crystal  symmetry  system  theory  remark  result  experiment
InPt2Mg  No. 139  -3% (001) biaxial strain  r2SCAN-L  -  electronic density of states near the Fermi level (within about 0.2 eV) 0.217 states/eV per atom; average Fermi velocity 11.37 10⁵ m/s; strain energy 20.86 meV/atom; mean in-plane normal stress in the tension-positive convention -7.054 GPa  -
Ag3NO3S  R3c  -  PBE0+SOC  -  theoretical bandgap 3.57 eV  -
BaSrBiF  P4/nmm  -  LDA  -  theoretical bandgap 0.79 eV  -
ZrLaN2I  No. 11  at a pressure of 2 GPa  SevenNet-0+D3(BJ) (machine-learned potential)  doubtful: it relaxed to a cell whose proportions differ from the given one's by over 8%  lowest optical phonon frequency at Γ (imaginary shown as negative) 43.84 cm^-1  -
CdAl2Se4  Cccm  -  BLYP  -  electronic density of states near the Fermi level (within about 0.4 eV) 0.220 states/eV per atom  -
fcc gold  -  -  EAM (force field)  -  atomic volume 16.9 A^3/atom  volume 16.96 Å³/atom (diffraction)
W2TaN3  No. 123  -  WC  -  electronic density of states near the Fermi level (within about 0.2 eV) 0.234 states/eV per atom; G_VRH 212.7 GPa; Young's modulus (Voigt–Reuss–Hill average) 530.8 GPa; elastic stiffness c11 765.8 GPa; elastic stiffness c12 123.2 GPa; elastic stiffness c13 151.2 GPa  -
Y2SiGe  Amm2  -  GAM  -  atomic volume 21.5 A^3/atom  -
ZnMg3CdS2Te3  No. 8  -0.8% (001) biaxial strain  PBEsol+D3  -  atomic volume 27.4 A^3/atom  -
Ni2PdPtSi2  No. 99  -1.6% uniaxial deformation along [001]  r²SCAN  -  ρ0 × λ (∥ c) 30.96 10⁻¹⁶ Ω m²; strain energy 2.741 meV/atom; uniaxial stress (tension positive) -4.374 GPa  -
CdMn2V  No. 65  -  GGA-PBEsol  doubtful  atomic volume 13.6 A^3/atom  -
ZnK2MgF6  No. 225  -  HSE06  -  theoretical direct band gap 8.183 eV  -